First-principles data

crystal, space group, case, method, remark, Debye temperature Θ_D from the average sound velocity [K], experiment
monoclinic hafnium oxide, -, -, DFT-PBE, -, 452.9, "Debye temperature 484 K (polycrystal, from elastic constants, from sonic-resonance elastic moduli)"
Ni, Fm-3m, -, revPBE, -, 482.5, Debye temperature 375 K (coarse-grained)
InP, P63/mmc, -, GFN1-xTB (tight binding), -, 322.2, "InP (zincblende, F-43m): Debye temperature 321 K (300 K)"
Ga3As2Sb, "I-4m2, no. 119", -, DFT (r2SCAN), -, 316.4, -
Si7Ge3Sn4, "Imm2, no. 44", -, PET-OMat-S (machine-learned potential), -, 333.2, -
ordered AlAs0.5Sb0.5, "Pmn21, no. 31", on the lattice of Ga2AsSb, DFT-PBEsol, -, 322.9, -
PbCdSe2, R-3m, -, DFT-PBE, -, 189.1, -
CaMg2Sb2, "P-3m1, no. 164", on the lattice of CaMg2Bi2, r2SCAN+D4, -, 284.4, -
WMo2N3, "P63/mmc, no. 194", -, PET-MAD-S 1.6 (machine-learned potential), -, 599.6, -
chromium, "Im-3m, no. 229", -, DFT-PBEsol, -, 609.8, Debye temperature 630 K (compiled low-temperature limit)
Pb2SnTiO6, "P4mm, no. 99", -, r2SCAN+rVV10, -, 386.8, -
RuWMo2, "Fm-3m, no. 225", on the lattice of NbWMo2, DFT-PBE, -, 318.5, -
Ga3AlP3Sb, Amm2, -, PET-MAD-S 1.6 (machine-learned potential), -, 364.5, -
ordered In0.5Al2.5NAs2, "Pmm2, no. 25", -, SevenNet-l3i5 (machine-learned potential), doubtful: it relaxed to a cell whose proportions differ from the given one's by over 8%, 323.6, -
HfGeO4, I-4m2, -, DFT (LDA), -, 427.4, -
tungsten mononitride, "P63mc, no. 186", -, DFT-PBE, -, 334.7, -
ZnMnTe2, "Cm, no. 8", -, PET-OMat-S+D3(BJ) (machine-learned potential), -, 163.7, -
GaAlAsSb, R3m, -, DFT-PBE, -, 300.9, -
In2Ga2N3As, "Pm, no. 6", -, GFN1-xTB (tight binding), -, 282.4, -
Ga5AlP4As2, "Cm, no. 8", -, MACE-MPA-0 (machine-learned potential), -, 379.1, -
Na6Cl5Br, "Cmmm, no. 65", -, DFT-PBE, -, 282.1, -
niobium phosphide, "P-6m2, no. 187", -, DFT-PBEsol, -, 565.5, -
ordered In0.25Ga0.75N, "P3m1, no. 156", -, DFT-PBEsol, -, 527.0, -
Ga4PAs2Sb, Amm2, -, PET-OMat-S (machine-learned potential), -, 307.8, -
HfTiCN, "P4/mmm, no. 123", -, DFT-PBEsol, -, 679.2, -
SnHfO4, Cmmm, -, DFT (r2SCAN), -, 517.9, -
ordered CoAl0.5Ga0.5, "Fm-3m, no. 225", on the lattice of Co2MnGa, DFT (r2SCAN), -, 447.6, -
rock-salt ZrC, Fm-3m, -, DFT-PBEsol, -, 710.3, "Debye temperature 690 K (NaCl type, from elastic constants)"
NaCl-type gallium nitride, -, -, PET-OMAD-S (machine-learned potential), -, 715.1, "GaN (wurtzite, P63mc): Debye temperature 600 K"
ordered Al0.5Ga1.5O3, "Cm, no. 8", -, DFT-PBEsol, -, 584.6, -
Pb3SSe2, "Immm, no. 71", -, DFT-PBEsol, -, 213.3, -
SrSi2, P-3m1, -, WC, -, 368.3, "SrSi2 (P4332): Debye temperature 380 K (polycrystal, from elastic constants, quoted from Hashimoto et al.)"